DFT results

NbNiPt (space group P4$_2$nm, No. 102), no spin by DFT (r2SCAN) → bulk modulus 232 GPa
Ge$_2$MoNaO$_6$ (space group P$\bar{1}$, No. 2) by DFT (r2SCAN) → largest atomic moment 1.27 μB, magnetisation 0.00 T, lead of parallel spins over the best other order -175 meV per magnetic atom
Br$_8$Cs$_5$Na$_3$ (space group Pmmm, No. 47) by G0W0 from r2SCAN → computed excess of the least direct gap over the band gap by G0W0, before the exciton 0.02 eV
Br$_2$PtTe$_2$Zn (space group P3m1, No. 156) by hybrid DFT (HSE06) → computed least direct gap 1.45 eV
O$_4$Ru$_2$Zn (space group Fd$\bar{3}$m, No. 227), kelvin: 600 by PBEsol+DMFT on the frontier bands at 600 K, paramagnetic → paramagnet's gap by DMFT on the frontier bands 0.0 eV, mass enhancement by DMFT on the frontier bands 3.4, electronic heat capacity coefficient γ by DMFT on the frontier bands, per formula unit 135.0 mJ/(mol K²), paramagnet's lasting local moment along one axis by DMFT on the frontier bands 0.8 μB, instantaneous local moment along one axis by DMFT on the frontier bands 1.02 μB
AlBa$_2$O$_5$Y (space group P2$_1$/m, No. 11) by G0W0 with spin-orbit coupling → computed band gap 5.8 eV
TlSbTe2 (space group R-3m) by rev-vdW-DF2 → volume 34 Å³/atom; vs experimental value: volume 32.93 Å³/atom (diffraction)
Cs$_7$F$_{11}$V$_2$ (space group P$\bar{6}$, No. 174) by r2SCAN+U → volume 24 Å³/atom
Cl$_6$LiTi$_2$ (space group P$\bar{1}$, No. 2) by r2SCAN+rVV10 → largest atomic moment 1.14 μB, magnetisation 0.18 T, lead of parallel spins over the best other order 4 meV per magnetic atom
AlCNb$_2$ MAX phase (space group P6$_3$/mmc, No. 194), compare: mixture by DFT (PBEsol) → volume in PBEsol 14.32 Å³ per atom, formation energy in PBEsol -0.579 eV per atom
Mn$_2$N$_3$Na (space group Cmc2$_1$, No. 36) by DFT (r2SCAN) → energy of formation -0.4 eV/atom
Th3P4-type titanium(IV) nitride by DFT (r2SCAN) → net moment 0.0 μB/atom
CoIn$_7$Ni$_{14}$ (space group Amm2, No. 38) by DFT (PBEsol) → computed band gap 0.0 eV
CaRh4Be2Ge2 (space group I4/mmm) by DFT (r2SCAN) → bulk modulus 139 GPa
BNbNi (space group P$\bar{6}$2m, No. 189) by DFT (r2SCAN) → density 8.18 g/cm³, cohesive energy 6.31 eV/atom, states at Fermi level 0.31 per eV per atom
GeHf (space group Fm$\bar{3}$m, No. 225) by r2SCAN+rVV10 → density 10.60 g/cm³, cohesive energy 6.08 eV/atom, states at Fermi level 0.21 per eV per atom